1. PbSi3Ge4 (P3m1), -4.5% biaxial strain in the (0001) plane: PBEsol cell length a 3.831 Å, lattice parameter c 27.81 Å, ρ 5.468 g/cm³, average nearest-neighbor distance 2.404 Å, shortest Ge–X distance (X in the first shell) 2.359 Å, maximum first-shell Ge–neighbour separation r_max 2.762 Å
2. Cu2 Ga1 In1 O4 (No. 164): PBEsol (remark: without LO-TO splitting) highest Γ-point phonon frequency 723 cm-1
3. H6 La1 O6 Y1 (No. 174), biaxial ε∥ = +1.2%, (0001) plane: r2SCAN atomic volume 9.5 Å³ per atom
4. Mo1 Si4 W1 (No. 3): PET-OMAD-S (machine-learned potential) minimum optical phonon frequency ω_min at the Γ point (imaginary modes negative) 119.8 cm-1
5. Cd1 Te4 Zn3 (No. 156), biaxial ε∥ = +2.4%, (0001) plane: r2SCAN hole effective mass (harmonic mean over directions) 0.269 m0
6. Al2 As1 Sb1 (No. 115): PET-OMat-S (machine-learned potential) compression modulus 57 GPa
7. Ge1 O8 Si2 Zr1 (No. 1): rigid-ion Morse (force field) modulus of rigidity (Hill average) 18.89 GPa, VRH Young's modulus 31.87 GPa, ω_max(Γ) of the simulation cell 1060 cm-1, relative energy vs. the C2 ordering with 100% heteroatomic pairs -7.166 meV/atom
8. Mn1 Ni4 Pd1 Pt2 (No. 25): TPSS calculated E_gap 0.00 eV
9. Mo2SeTe3 (P3m1), -2.25% biaxial strain in the (0001) plane, other dimensions held: HSE06@PBE calculated E_gap 0.88 eV
10. Cd2Zn2S3Se (P3m1), +2.4% uniaxial strain along [1-100]: PBEsol electron band mass 0.12 m0
11. Fe1 Pt1 (No. 221): LDA (remark: not the ground state) net spin moment 1.64 μB per atom [lab value: Fe1 Pt1 (P4/mmm): net moment = 1.7 μB/atom]
12. Pd1 Sc1 Sn1 (No. 216): PBEsol compression modulus 105 GPa